Simulation summary

wurtzite InN, (10-10) face, slab thickness = 12.2 Å
functional: GGA-PBEsol
electron affinity (EA): 4.98 eV
measured: InN (P63mc): electron affinity = 5.8 eV (approximate value)

iron antimonide (FeSb) (P63/mmc), (11-20) face, slab thickness = 8.0 Å
functional: GGA-PBE
surface energy γ: 1.20 J m-2

calcium titanium oxide (CaTi2O5) (Pmmn), (010) face, slab thickness = 11.8 Å
functional: GGA-PBE
mean nearest-neighbor separation: 1.882 Å
slab thickness d between the centres of the outermost atoms: 10.24 Å
shortest interatomic distance: 1.710 Å

polar orthorhombic HfO2 (Pca21), (100) face, slab thickness = 7.8 Å
functional: GGA-PBEsol
surface energy γ: 2.86 J m-2

Te-I, (10-11) face, slab thickness = 14.8 Å
functional: PBE+D3(BJ)
remark: doubtful: it includes the strain energy of another functional's geometry
surface energy γ: 0.78 J m-2

intermetallic Ni3Sn4 (C2/m)
functional: GGA-PBE
unit cell dimension a: 12.31 Å
lattice constant b: 4.101 Å
lattice constant c: 5.271 Å
mass per unit volume: 8.415 g cm⁻³
mean nearest-neighbor separation: 2.612 Å
conventional-cell β: 105.1 °
measured: a = 12.214, b = 4.06, c = 5.219 Å (diffraction, on the paper's own axes), density = 8.65 g/cm³ (298 K)

GeSi8C3 (P3m1), S substituting for C (site 3 of 3), 1 in 9
functional: revPBE+D3(BJ)
D(E) averaged from about 0.4 eV below to about 0.4 eV above EF: 0.172 states/eV per atom

ordered NiGe0.5Si0.5 (P21/m)
functional: optB88-vdW
D(E) averaged from about 0.4 eV below to about 0.4 eV above EF: 0.322 states/eV per atom